PET-MAD-S 1.6 (machine-learned potential) run on NbWV2Ge2 (P4mm) finished: E_f = -0.3 eV atom⁻¹
LAK run on PtAs2 (C2/c) finished: E_f = -0.5 eV atom⁻¹; vs experiment: PtAs2 (Pa-3): formation enthalpy = -176 kJ/mol (give or take 0.051, at 298 K, from decomposition pressures by torsion effusion)